First-principles data

formula; symmetry; functional; remark; mean atomic volume [Å^3/atom]; measured
MgLaAu2Zn2; P-3m1; LDA; -; 19; -
MgO3Si post-perovskite; Cmcm; HSE06; -; 8; MgO3Si (Pbca): volume 10.43 Å³/atom (diffraction)
TaMoNb4W6; I4/mmm; PBEsol; -; 16; -
hexagonal FeNiSb; P-62m; r2SCAN; not the ground state; 15; -